{"compound": "Ti-Nb-Ru-Al compound TiNbRuAl", "space_group": "F-43m, no. 216", "system": "at p = 5 GPa", "method": "MACE-MPA-0 (machine-learned potential)", "cell volume per atom [Å3/atom]": 15.6}
{"compound": "zinc-blende AlP", "space_group": "F-43m", "system": "-1.5% uniaxial strain along [001]", "method": "MACE-MPA-0+D3(BJ) (machine-learned potential)", "cell volume per atom [Å3/atom]": 20.1}
{"compound": "RuAl2", "space_group": "I4/mmm", "method": "PBEsol", "isotropic shear modulus μ (Hill approximation) [GPa]": 127.0, "modulus of elasticity (Hill average) [GPa]": 308.0, "elastic stiffness coefficient c11 [GPa]": 306.0, "elastic stiffness coefficient c12 [GPa]": 120.5, "elastic stiffness coefficient c13 [GPa]": 118.0, "elastic stiffness coefficient c33 [GPa]": 284.7}
{"compound": "Lu-In-Ga compound LuIn2Ga", "space_group": "P4/mmm, no. 123", "method": "r²SCAN", "near-Fermi-level density of states (DOS, window half-width ≈ 0.2 eV) [states/eV per atom]": 0.381, "mean magnitude of the group velocity on the Fermi surface [10⁵ m/s]": 7.666}
{"compound": "NiAs-type CrAs", "space_group": "P63/mmc", "method": "LDA", "net magnetization [Bohr magnetons per atom]": 1.05, "experiment": "CrAs (zincblende, F-43m): saturation moment per atom = 1.5 μB (film, 300 K, epitaxial on GaAs(001), field in plane, SQUID magnetometry)"}
{"compound": "TaAu3S2Te2", "space_group": "Cmm2, no. 35", "system": "(010)-plane biaxial strain: -0.8%", "method": "LDA", "cell volume per atom [Å3/atom]": 26.1}
{"compound": "Rb2SiBrI5", "space_group": "I4mm, no. 107", "method": "PBEsol", "E_form [eV per atom]": -1.05}
{"compound": "WRuCN", "space_group": "P-6m2, no. 187", "method": "PBEsol", "volumetric mass density [g/cm^3]": 12.89, "mean nearest-neighbour distance [Å]": 2.141, "a-axis lattice constant [Å]": 2.874, "unit-cell parameter c [Å]": 11.20, "mean W-site bond distance (CN = 6) [Å]": 2.146}
{"compound": "zinc tin trioxide", "space_group": "C2/m, no. 12", "system": "under uniaxial strain of -2% in the [010] direction", "method": "PBE", "remark": "doubtful", "hole effective mass mh* harmonically averaged over directions [mₑ]": 2.902}
{"compound": "Pb4SiC3", "space_group": "P3m1", "system": "at 6 GPa", "method": "rev-vdW-DF2", "near-Fermi-level density of states (DOS, window half-width ≈ 0.2 eV) [states/eV per atom]": 0.300}
{"compound": "cadmium zinc selenide (CdZnSe2)", "space_group": "P3m1, no. 156", "method": "LDA", "calculated Eg^dir [eV]": 0.621, "experiment": "CdZnSe2 (alloy, F-43m): band gap = 2.1 eV (experimental value quoted from Adachi's 2009 compilation)"}
{"compound": "Al4P3As", "space_group": "Pm", "method": "RPBE+D3", "remark": "doubtful", "electron effective mass [mₑ]": 0.33}